Calculated properties

PBE+D3(BJ) run on NbPtSSe3 (P3m1) finished: E_f = -0.62 eV atom⁻¹
PBE run on Pr3Ni13B2 (praseodymium nickel boride) (P6/mmm) finished: E_f = -0.35 eV atom⁻¹
SevenNet-l3i5 (machine-learned potential) run on tetragonal dimolybdenum nitride finished: E_f = -0.30 eV atom⁻¹ [experiment: formation enthalpy = -81.89 kJ/mol (powder, 298 K, combustion calorimetry)]
PBEsol run on HfZr2TiSi4 (Pm) finished: E_f = -0.93 eV atom⁻¹
PBE run on GeZn2O3 (C2) finished: E_f = -1.26 eV atom⁻¹
PBEsol run on LiNa2H6 (P-62m) finished: E_f = 0.33 eV atom⁻¹
AM05 run on Zn6S4SeTe (P3m1) finished: E_f = -0.64 eV atom⁻¹
PBE+U run on Eu-Co-Al compound Eu2Co14Al3 (R-3m) finished: E_f = -0.05 eV atom⁻¹
MACE-MPA-0 (machine-learned potential) run on cesium dihydrogen arsenate (CsH2AsO4) (P21/m) finished: E_f = -1.53 eV atom⁻¹
PET-OMAD-S+D3(BJ) (machine-learned potential) run on Ga5AlN6 (gallium aluminum nitride) (P3m1) finished: E_f = -0.83 eV atom⁻¹
SevenNet-l3i5 (machine-learned potential) run on TaPO (C2/m) finished: E_f = -1.33 eV atom⁻¹
PBE run on tetragonal potassium niobate finished: E_f = -2.55 eV atom⁻¹ [experiment: KNbO3 (orthorhombic perovskite, Amm2): formation enthalpy = -1336 kJ/mol (powder, 298 K, oxide melt solution calorimetry with thermochemical cycle)]
r2SCAN run on rutile tungsten dioxide (P42/mnm) finished: E_f = -2.01 eV atom⁻¹ [experiment: WO2 (P21/c): formation enthalpy = -563 kJ/mol (298 K)]
PBE run on Sr2NbZrO6 (strontium niobium zirconium oxide) (P4/mmm) (remark: doubtful: it includes the strain energy of another functional's geometry) finished: E_f = -3.14 eV atom⁻¹
PBE run on Ca2AsI (R-3m) finished: E_f = -1.48 eV atom⁻¹
PBEsol run on CoNiGeSi (Pmm2) finished: E_f = -0.36 eV atom⁻¹
PBE run on Zr2Ru2AsP (P-6) (remark: doubtful: it includes the strain energy of another functional's geometry) finished: E_f = -0.93 eV atom⁻¹
PET-OMAD-S+D3(BJ) (machine-learned potential) run on B4N3P (Imm2) finished: E_f = -0.55 eV atom⁻¹
LDA run on InScN2 (indium scandium nitride) (R3m) finished: E_f = -1.10 eV atom⁻¹
LDA run on wurtzite zinc telluride finished: E_f = -0.40 eV atom⁻¹ [experiment: ZnTe (F-43m): formation enthalpy = -119.2 kJ/mol (experimental value from handbooks)]
PBEsol run on CSiO4 (C2221) finished: E_f = -1.92 eV atom⁻¹
RPBE run on Ag-Cu-In compound Ag3CuIn8 (C222) finished: E_f = -0.02 eV atom⁻¹
PET-OMat-S (machine-learned potential) run on Ti2S2SeTe (P3m1) (remark: doubtful: it includes the strain energy of another functional's geometry) finished: E_f = -1.09 eV atom⁻¹
PBE+U run on Ca2CdCr3O9 (calcium cadmium chromium oxide) (P21/m) finished: E_f = -2.30 eV atom⁻¹